Compound; Symmetry; System; Method; Remark; Result; experimental value
cubic Cs2 F6 Na1 W1; Fm-3m; neutral Cs vacancy, 30-atom simulation cell, with respect to the elemental phases; DFT-r2SCAN; -; formation energy 1.27 eV; -
trigonal Al3 Cu2 Rh1; P-3m1; -; SOGGA; doubtful: it includes the strain energy of another functional's geometry; formation energy -0.52 eV/atom; -
orthorhombic B1 C2 F2 Li1 O4; Cmcm; neutral O vacancy (site 1 of 2), supercell size: 40 atoms; B3PW91; -; "calculated widest gap near the Fermi level 3.922 eV; calculated gap between filled and empty levels 3.922 eV"; -
Fe2CoPt3; Cmmm; (010) surface, 5.7 Å film; DFT-r2SCAN; -; "density of states within about 0.2 eV of the Fermi level 0.744 states/eV per atom; spin polarisation near the Fermi level -62.29 %; largest spin moment on one atom 3.446 μB"; -
monoclinic Cu1 Sb1 Se3 Sn1; P2₁/m; -; HISS; -; electron effective mass 0.21 m_e; -
hexagonal Mo3 Ru5(11-20) slab; P-6m2; 6.8 Å thick film; BEEF-vdW; -; density of states within about 0.2 eV of the Fermi level 1.216 states/eV per atom; -
orthorhombic S4 Si1 Sr2; Ama2; -; DFT-PBEsol; -; "calculated widest gap near the Fermi level 3.246 eV; calculated gap between filled and empty levels 3.246 eV"; S4 Si1 Sr2 (P21/m): optical gap 4.35 eV (roughly, the onset of absorption, at an unstated temperature, by diffuse reflectance, on a powder)
tetragonal Co1 Cr1 Ir2; P4/mmm; -; DFT-PBEsol; -; "density of states within about 0.4 eV of the Fermi level 0.925 states/eV per atom; spin polarisation near the Fermi level 35.86 %; shear modulus (Hill average) 210.3 GPa; Young's modulus (Hill average) 516.0 GPa; largest spin moment on one atom 1.445 μB; Poisson's ratio (Hill average) 0.227"; -